Calculated properties

[HSE06@PBE] In2Ga2GeO8 in P1, Al substituting for Ga (6-fold site), 1 in 4: calculated largest energy gap near the Fermi level = 3.245 eV, calculated electronic gap between occupied and empty levels = 3.245 eV
[r2SCAN+rVV10] MgCr2O4 in I41/amd: calculated largest energy gap near the Fermi level = 2.497 eV, calculated electronic gap between occupied and empty levels = 2.497 eV [lab value: MgCr2O4 (Fd-3m): band gap = 3.47 eV (nanostructure, UV-vis absorbance)]
[HSE06 hybrid DFT] BiSbSeTe2, isolated sheet: calculated largest energy gap near the Fermi level = 1.212 eV, calculated electronic gap between occupied and empty levels = 1.212 eV
[HSE06@PBE] SiO2 in P1: calculated largest energy gap near the Fermi level = 7.551 eV, calculated electronic gap between occupied and empty levels = 7.551 eV [lab value: SiO2 (phase not stated): band gap = 9.0 eV (indirect)]